Computed values

fcc yttrium | GGA-PBE | bulk modulus B 39 GPa [experiment: Y (P63/mmc): bulk modulus = 41.2 GPa (CRC Handbook value)]
CuLi2TeS3I [Cm] | PBE+D3 | mh* (harmonic average over directions) 0.783 mₑ
Ba2ZrTiO6 [P4mm], -2% biaxial strain in the (110) plane | rigid-ion Morse (force field) (remark: doubtful; without LO-TO splitting) | top zone-centre optical mode 978 cm⁻¹
ordered Hf0.5Zr0.5TaSi2 [Pm] | PET-OMat-S (machine-learned potential) | volume 16.3 Å³ per atom